First-principles data

Q: What does B3LYP give for Cd2SeTe [R3m]?
A: The theoretical smallest direct gap is 1.228 eV.

Task: estimate the PBE result for PbSrHf2O6 [Amm2] (remark: doubtful).
Answer: mean electron effective mass 0.90 electron masses

Experiment gives unstrained Cu2ZnSnS4 (I-4) a volume of 20.02 Å³/atom (293 K, diffraction).
Task: estimate the PBE result for kesterite copper zinc tin sulfide ((001) biaxial strain, ε = +3%).
Answer: volume 21.0 Å³ per atom

Task: estimate the MACE-MPA-0 (machine-learned potential) result for Ni6InSn [P4/mmm].
Answer: volume 13.0 Å³ per atom

Task: estimate the WC result for Hf4Ti4Si5 [Cmmm] (remark: doubtful: it includes the strain energy of another functional's geometry).
Answer: formation energy -0.32 eV per atom

Task: estimate the PBE result for ordered HgSe0.8Te0.2 [I-4m2].
Answer: formation energy -0.19 eV per atom

Task: estimate the r2SCAN result for lithia [Pn-3m].
Answer: lowest optical phonon at the zone centre (negative if imaginary) -94.13 cm⁻¹

Task: estimate the PBEsol result for MnCu3 [Cmmm] (uniaxially strained by -1.5% along [010]) (remark: not the ground state).
Answer: density of states within about 0.2 eV of the Fermi level 0.470 states/eV per atom, mean Fermi velocity 4.276 10⁵ m/s, spin polarisation near the Fermi level -31.54 %, largest spin moment on one atom 3.167 μB, energy relative to the unstrained cell 0.670 meV/atom and uniaxial stress, positive in tension -1.064 GPa

Task: estimate the MACE-MPA-0+D3(BJ) (machine-learned potential) result for KLaSn2O6 [P4/mmm] (starting from the monoclinic Cm structure).
Answer: energy relative to the P4/mmm structure 0.00 meV/atom

In experiments on Li2Te (Fm-3m), the volume is 22.93 Å³/atom (diffraction).
Task: estimate the PET-MAD-S 1.6 (machine-learned potential) result for antifluorite lithium telluride [Fm-3m].
Answer: volume 22.8 Å³ per atom

Q: What does r2SCAN give for Pb2FeTa6O18 [Cm]?
A: The largest spin moment on one atom is 3.610 μB.

Task: estimate the PBEsol result for gold monosulfide [P6_3mc].
Answer: lattice constant a 3.812 Å, lattice constant c 6.765 Å and density 8.937 g/cm³